Calculations on a (100) slab of ordered Na0.8Li0.2I (#71) (thickness t = 6.7 Å) with HSE12 yield a theoretical lowest direct band-gap energy E_dir of 4.224 eV.
Calculations on a (100) slab of ordered Rb0.5Li0.5Br (#71) (thickness t = 10.7 Å) with PBEsol+D3 yield a theoretical lowest direct band-gap energy E_dir of 3.926 eV.
With HSE06 hybrid DFT, we obtain for a (001) slab of PbBa2F6 (#71) (thickness t = 19.2 Å) a theoretical lowest direct band-gap energy E_dir of 6.298 eV.
Calculations on ZnHg2STe2 (#119) with HSEsol yield a theoretical lowest direct band-gap energy E_dir of 0.428 eV and a harmonic average of the effective mass of holes over crystal directions of 0.102 m_0.
Calculations on the (100) surface of CdZn4Se4Te (Imm2) (8.2 Å film) with HSE06 hybrid DFT yield a theoretical lowest direct band-gap energy E_dir of 2.429 eV.
Calculations on trigonal InNa3Cl6 (#163) with HSE06 hybrid DFT yield a theoretical lowest direct band-gap energy E_dir of 5.398 eV.
Experimentally, bulk CaO (NaCl type, Fm-3m) has a smallest direct gap of 6.88 eV (single crystal, 2 K, direct gap at X point). With HSE06 hybrid DFT, we obtain for a (10-10) slab of CaO (#194) (thickness t = 10.3 Å) a theoretical lowest direct band-gap energy E_dir of 3.723 eV.
With HSE06 hybrid DFT, we obtain for a (100) slab of PdRbCsSe2 (#44) (thickness t = 15.3 Å) a theoretical lowest direct band-gap energy E_dir of 0.803 eV.
With HSE06 hybrid DFT, we obtain for the (110) surface of HfS (I41md) (13.1 Å film) a theoretical lowest direct band-gap energy E_dir of 0.495 eV.
With HSE06+D3, we obtain for Mg2SeI2 (P-3m1) a theoretical lowest direct band-gap energy E_dir of 3.873 eV.
When Sb4S3Se3 (alloy, Pnma) is measured, the band gap is 1.33 eV (nanostructure, optical absorption). Calculations on a sheet of Sb4S3Se3 (Pmc21) (1 layer) with GLLB-SC yield a theoretical lowest direct band-gap energy E_dir of 2.222 eV.
With DFT (PBEsol), we obtain for a (001) slab of SnLi2F6 (#136) (thickness t = 18.4 Å) a theoretical lowest direct band-gap energy E_dir of 5.186 eV.
As measured, bulk BaSe3 (P-421m) has a smallest direct gap of 1.7 eV (powder, optical absorption edge). Calculations on a (001) slab of BaSe3 (#63) (thickness t = 11.7 Å) with HSE06 hybrid DFT yield a theoretical lowest direct band-gap energy E_dir of 1.510 eV.
As measured, Bi2Se2Te (alloy, R-3m) has a band gap of 0.25 eV (ARPES at 10-80 K). With HSE12s, we obtain for Bi2Se2Te (#71) a theoretical lowest direct band-gap energy E_dir of 0.837 eV.
With HSE03, we obtain for HgN2 (#12) a theoretical lowest direct band-gap energy E_dir of 1.384 eV and a harmonic average of the effective mass of holes over crystal directions of 0.430 m_0.
With N12-SX, we obtain for Mg3WO6 (P21/c) a theoretical lowest direct band-gap energy E_dir of 5.035 eV.
Calculations on a 2D slab of CoSBr (#12) (layer number N = 1) with r2SCAN meta-GGA yield a theoretical lowest direct band-gap energy E_dir of 1.293 eV.
Calculations on a (010) slab of AuAgK2S2 (#12) (thickness t = 9.5 Å) with r2SCAN meta-GGA yield a theoretical lowest direct band-gap energy E_dir of 2.487 eV.
As measured, bulk ZnP2 (P41212) has a smallest direct gap of 2.46 eV (optical spectra). With MS-PBEl, we obtain for a (100) slab of ZnP2 (#33) (thickness t = 18.4 Å) a theoretical lowest direct band-gap energy E_dir of 2.016 eV.
Calculations on the (100) surface of CsBi2F7 (Cmmm) (3.6 Å film) with HISS yield a theoretical lowest direct band-gap energy E_dir of 5.803 eV.
Calculations on ordered Hf0.6Ti0.4S0.4Se1.6 (#12) with r²SCAN+D3(BJ) yield a theoretical lowest direct band-gap energy E_dir of 0.224 eV.
Calculations on a 2D slab of VPO5 (#129) (layer number N = 1) with DFT-LDA yield a theoretical lowest direct band-gap energy E_dir of 2.020 eV.
Measurements on bulk SiBiTe3 (R-3) find a band gap of 0.25 eV (infrared absorption edge). Calculations on a 2D slab of SiBiTe3 (#148) (N = 2 layers) with MS1 yield a theoretical lowest direct band-gap energy E_dir of 1.492 eV.
With HSE06 hybrid DFT, we obtain for the (11-20) surface of NaLiBe2As2 (P-3m1) (5.7 Å film) a theoretical lowest direct band-gap energy E_dir of 2.094 eV.
Calculations on a (11-20) slab of GaBaGeH (#156) (thickness t = 8.6 Å) with HSE06 hybrid DFT yield a theoretical lowest direct band-gap energy E_dir of 1.138 eV.
Calculations on the (11-20) surface of KCdSbCl6 (P312) (3.4 Å film) with HSE06 hybrid DFT yield a theoretical lowest direct band-gap energy E_dir of 3.243 eV.
With r²SCAN+D4, we obtain for ZnLiRbO2 (#12) a theoretical lowest direct band-gap energy E_dir of 2.865 eV.
In experiments on Mg0.4Cd0.6Te (alloy, F-43m), the band gap is 2.35 eV (film, 5 K). Calculations on a (11-20) slab of ordered Mg0.4Cd0.6Te (#160) (thickness t = 6.9 Å) with r2SCAN meta-GGA yield a theoretical lowest direct band-gap energy E_dir of 2.261 eV.
Calculations on Cs2AgAuTe2 (P-6m2) with HSE06 hybrid DFT yield a theoretical lowest direct band-gap energy E_dir of 0.235 eV.
With HSE06 hybrid DFT, we obtain for a (100) slab of HgNaCsTe2 (#119) (thickness t = 4.8 Å) a theoretical lowest direct band-gap energy E_dir of 1.820 eV.
With HSE12, we obtain for a (100) slab of AlGaBaTe4 (#125) (thickness t = 16.8 Å) a theoretical lowest direct band-gap energy E_dir of 2.299 eV.
Calculations on a 2D slab of La2SeF2Cl2 (#166) (N = 2 layers) with HISS yield a theoretical lowest direct band-gap energy E_dir of 4.134 eV and a harmonic average of the effective mass of holes over crystal directions of 0.586 m_0.